Simulation summary

## SrV₂F₆ (P3̄1m), at 300 K
r2SCAN+U results
lattice thermal conductivity within one 100 nm grain (a): 2.9 W/(m K)
lattice thermal conductivity within one 100 nm grain (b): 2.9 W/(m K)
lattice thermal conductivity within one 100 nm grain (c): 3.1 W/(m K)

## wurtzite-stannite CZTS, n-type carriers
HSE06+SOC results
highest power factor over relaxation time (300 K): 1.7 ×10¹⁰ W/(m K² s)
highest power factor over relaxation time (600 K): 5.6 ×10¹⁰ W/(m K² s)
highest power factor over relaxation time (900 K): 14 ×10¹⁰ W/(m K² s)

## AlNbO₄ (aluminum niobate) (P2/c), at 300 K
r2SCAN meta-GGA results
lattice thermal conductivity: 10 W/(m K)
isotopically pure lattice thermal conductivity: 10 W/(m K)
lattice thermal conductivity in 100 nm grains: 6.9 W/(m K)
lattice thermal diffusivity: 3.5 mm²/s
isochoric heat capacity: 2.90 MJ/(m³ K)
heat capacity weighted anharmonic linewidth percent of frequency: 1.6
experiment: AlNbO4 (C2/m): thermal conductivity 2 W/(m K) (polycrystal, 90.6% dense, 298 K, laser flash with DSC heat capacity)

## NdZnSbO (P4/nmm), holes
r2SCAN+SOC results
remark: The undoped crystal's own electrons and holes change the coefficient by 10 μV/K or more up to 10¹⁸ per cm³ at 300 K, up to 10¹⁹ at 600 K and up to 10²⁰ at 900 K, and the second set's often at heavier doping and lower temperature too. Those values, of which some even have their sign reversed, hang on the gap, and on giving electrons and holes the same relaxation time. r2SCAN usually makes a gap too narrow. In the DFT code and without spin-orbit coupling, HSE06 gives these bands a gap of 0.83 eV
Seebeck coefficient at 900 K (doping 1e+18 per cm³): -36 μV/K
Seebeck coefficient at 900 K (doping 1e+19 per cm³): 76 μV/K
Seebeck coefficient at 900 K (doping 1e+20 per cm³): 247 μV/K
Seebeck coefficient at 900 K (doping 1e+21 per cm³): 107 μV/K

## BaBi₂Ga₂O₇ (C2)
r2SCAN meta-GGA results
remark: signs depend on the cell's orientation
Pockels coefficient (r22): 3.48 pm/V
Pockels coefficient (r41): 1.50 pm/V
Pockels coefficient (r43): 1.40 pm/V
Pockels coefficient (r52): 1.32 pm/V
Pockels coefficient (r32): 1.03 pm/V
Pockels coefficient (r12): -0.91 pm/V

## CuHg₂AlSe₄ (I4̄), holes in the valence band
HSE06+SOC results
highest power factor over relaxation time (with a coefficient of at least 100 microvolt per K, 300 K): 8.6 ×10¹⁰ W/(m K² s)

## TbPS (Pnma), at 300 K
r2SCAN meta-GGA results
lattice thermal conductivity within one 100 nm grain (a): 4.9 W/(m K)
lattice thermal conductivity within one 100 nm grain (b): 6.2 W/(m K)
lattice thermal conductivity within one 100 nm grain (c): 2.0 W/(m K)

## In₃AlN₄ (Cm)
HSE06+SOC results
undoped Seebeck coefficient (best conducting, 900 K): -570 μV/K
undoped Seebeck coefficient (second, 900 K): -730 μV/K
undoped Seebeck coefficient (third, 900 K): -645 μV/K

## Cu₂CdGeTe₂S₂ (Fmm2), n-type carriers
r2SCAN+SOC results
remark: The undoped crystal's own electrons and holes change the coefficient by 10 μV/K or more up to 10¹⁹ per cm³ at 600 K and up to 10¹⁹ at 900 K, and the second set's often at heavier doping and lower temperature too. Those values hang on the gap, and on giving electrons and holes the same relaxation time. r2SCAN usually makes a gap too narrow. HSE06 gives these bands a gap of 0.72 eV
highest power factor over relaxation time (300 K): 3.2 ×10¹⁰ W/(m K² s)
highest power factor over relaxation time (600 K): 9.2 ×10¹⁰ W/(m K² s)
highest power factor over relaxation time (900 K): 18 ×10¹⁰ W/(m K² s)

## C14 TiMn₂
r2SCAN meta-GGA results
percent change of axes for 1 percent of volume (a): 0.35
percent change of axes for 1 percent of volume (c): 0.31

## Ga₂VO₄ (Imma), at 300 K
r2SCAN+U results
lattice thermal conductivity within one 100 nm grain (a): 10 W/(m K)
lattice thermal conductivity within one 100 nm grain (b): 12 W/(m K)
lattice thermal conductivity within one 100 nm grain (c): 12 W/(m K)

## CaBeB₂O₅ (P2₁/c), holes in the valence band
r2SCAN+SOC results
remark: The holes are so heavy that they may hop rather than move in bands, which the calculation assumes
Seebeck coefficient at 300 K (doping 1e+18 per cm³): 758 μV/K
Seebeck coefficient at 300 K (doping 1e+19 per cm³): 560 μV/K
Seebeck coefficient at 300 K (doping 1e+20 per cm³): 362 μV/K
Seebeck coefficient at 300 K (doping 1e+21 per cm³): 169 μV/K

## Ca₅In₂P₆ (Pbam)
r2SCAN meta-GGA results
rms displacement at 298 K (P, a): 0.092 Å
rms displacement at 298 K (P, b): 0.091 Å
rms displacement at 298 K (P, c): 0.094 Å

## chalcopyrite-type zinc germanium phosphide
r2SCAN meta-GGA results
percent change of axes for 1 percent of volume (a): 0.34
percent change of axes for 1 percent of volume (c): 0.32

## elpasolite Cs₂NaInF₆
r2SCAN meta-GGA results
highest polar longitudinal frequency: 465 cm-1

## Cu₆GeNbS₈ (P6₃mc)
r2SCAN meta-GGA results
rms displacement along one axis at 298 K (Cu): 0.117 Å
rms displacement along one axis at 298 K (Ge): 0.088 Å
rms displacement along one axis at 298 K (Nb): 0.085 Å
rms displacement along one axis at 298 K (S): 0.096 Å

## HfAl₄C₄ (P3̄m1), at 300 K
r2SCAN meta-GGA results
median speed (heat carriers along the worst direction): 3.8 km/s
median lifetime (heat carriers along the worst direction): 48 ps

## RhB (P63/mmc)
r2SCAN meta-GGA results
superconducting temperature at other mu star (0.10): 0.00 K
superconducting temperature at other mu star (0.16): 0.00 K

## AgIn₂SbTe₂ (Cmc2₁)
r2SCAN+rVV10 and r2SCAN results
elastic constant (C11): 60.8 GPa
elastic constant (C12): 32.9 GPa
elastic constant (C13): 25.6 GPa
elastic constant (C22): 59.9 GPa
elastic constant (C23): 25.8 GPa
elastic constant (C33): 71.0 GPa

## BaLaCuS3 (Pnma), at 300 K
r2SCAN+rVV10 results
lattice thermal conductivity: 1.9 W/(m K)
isotopically pure lattice thermal conductivity: 1.9 W/(m K)
lattice thermal conductivity in 100 nm grains: 1.5 W/(m K)
lattice thermal diffusivity: 1.2 mm²/s
isochoric heat capacity: 1.58 MJ/(m³ K)
heat capacity weighted anharmonic linewidth percent of frequency: 2.7

## Li2CdSnS4 (Pmn21)
r2SCAN meta-GGA results
remark: signs depend on the cell's orientation
second-harmonic coefficient (d33): -11.7 pm/V
second-harmonic coefficient (d32): 5.55 pm/V
second-harmonic coefficient (d31): 4.11 pm/V

## Ni2TiIn (Fm-3m)
r2SCAN meta-GGA results
superconducting gap: 0.36 meV
gap spread: 71 %
London penetration depth: 65 nm
coherence length: 110 nm
Sommerfeld coefficient with phonon enhancement: 13 mJ/(K² mol of formula units)
states of both spins at Fermi level: 0.86 per eV per atom

## Ba₃Fe₂ZrO₉ (P3̄m1)
r2SCAN+U results
remark: has imaginary modes; may be too low, without LO-TO splitting
highest phonon frequency: 725 cm-1

## NaMg4V3O12 (I-42d)
r2SCAN meta-GGA results
highest polar longitudinal frequency: 937 cm-1